With MS-PBEl, we obtain for fcc Cu (+1% uniaxial strain parallel to [110]) an atomic volume of 11.4 Å3/atom. Experiment gives unstrained Cu (Fm-3m) a volume of 11.58 Å³/atom (diffraction).
Calculations on Cd2Zn3Al (R-3m) with PET-MAD-S 1.6 (machine-learned potential) yield a bulk modulus K of 71 GPa.